With r²SCAN+rVV10, we obtain for trigonal YMnI [P-3m1] a theoretical density of 5.30 g/cm^3, an energy above the lowest-energy combination of other phases of 18 meV/atom, an atomization energy per atom of 3.86 eV/atom and a density of states at the Fermi energy of 0.30 per eV per atom.

With r2SCAN, we obtain for orthorhombic CaH(BH$_4$) [Pmn2$_1$] a V/N of 8.7 Å3/atom.

With PBE, we obtain for cubic double perovskite AgBa$_2$IO$_6$ a net magnetic moment μ of 0.00 μB per atom.

Calculations on tetragonal LiSc$_2$Pd [P4/mmm] with PBE yield a formation enthalpy of -0.38 eV/atom.

Calculations on monoclinic Hf$_2$O$_2$SeS [P2$_1$] with PBE yield a V/N of 16.1 Å3/atom.

With r2SCAN, we obtain for trigonal LiLuGe$_2$O$_6$ [P-31c] an ion-clamped dielectric constant (r²SCAN) of 3.75.

With r2SCAN, we obtain for monoclinic Mn$_2$O(CN$_2$) [C2] an energy above the lowest-energy combination of other phases of 67 meV/atom.

Calculations on rhombohedral MnTiF$_6$ [R-3] with r²SCAN+U yield a current spin polarization P (maximized over direction) of 0.0 %, a largest altermagnetic band splitting of 0.00 eV and an average altermagnetic spin splitting of 0.000 eV.

Calculations on triclinic Fe(OH)$_3$·H$_2$O [P1] with r²SCAN+U+rVV10 yield a theoretical minimum direct band gap of 2.89 eV.

With r2SCAN, we obtain for cubic Fe$_2$CoRh [Fm-3m] a current spin polarization P (majority minus minority) of 68 %.

When LuNi (Pnma) is measured, the formation enthalpy is -94.59 kJ/mol (powder, high-temperature direct synthesis calorimetry). Calculations on LuNi [I41/amd] with r2SCAN yield a formation enthalpy of -0.44 eV/atom.

Measurements on KHSO4 (Pbca) find a formation enthalpy of -1160.6 kJ/mol (298.15 K). With r²SCAN+rVV10, we obtain for orthorhombic KHSO$_4$ [P2$_1$2$_1$2$_1$] a formation enthalpy of -1.69 eV/atom.

With PBE, we obtain for La3Zn11 [Immm] a theoretical band gap of 0.00 eV.

With r²SCAN+rVV10, we obtain for trigonal HfBBi [P-3m1] a net magnetic moment μ of 0.00 μB per atom.

With r2SCAN, we obtain for cubic LaNi$_3$Mn$_4$O$_{12}$ [Im-3] a theoretical band gap of 0.00 eV.

With r²SCAN+rVV10, we obtain for Cs2AgAuCl6 [I4cm] a formation enthalpy of -1.30 eV/atom.

Calculations on Cr2TiO5 [Cc] with r²SCAN+rVV10 yield a formation enthalpy of -2.80 eV/atom.

Experiment gives RbVBr3 (P63/mmc) a volume of 29.85 Å³/atom (diffraction). Calculations on hexagonal RbVBr$_3$ [P6$_3$/mmc] with r²SCAN+U yield a V/N of 30.9 Å3/atom.

With r2SCAN, we obtain for Eu2Au2Cd [Immm] a formation enthalpy of -0.72 eV/atom.

With derived from the RPA on formation and cohesion (on PBEsol's orbitals), we obtain for Li2AuAl [F-43m] a formation energy per lithium atom in the random phase approximation of -0.97 eV.

With r²SCAN+rVV10, we obtain for monoclinic BrCl [C2/m] a formation enthalpy of 0.01 eV/atom.

Calculations on CsHSO4 [P1] with r2SCAN yield an energy above the lowest-energy combination of other phases of 7 meV/atom.

In experiments on Mn4N (Pm-3m), the saturation moment per atom is 0.234 μB (4.2 K, ferromagnetic component, neutron diffraction). With r2SCAN, we obtain for antiperovskite Mn$_4$N a net magnetic moment μ of 1.17 μB per atom.

With r²SCAN+D4, we obtain for triclinic P$_2$S$_9$ [P1] a net magnetic moment μ of 0.00 μB per atom.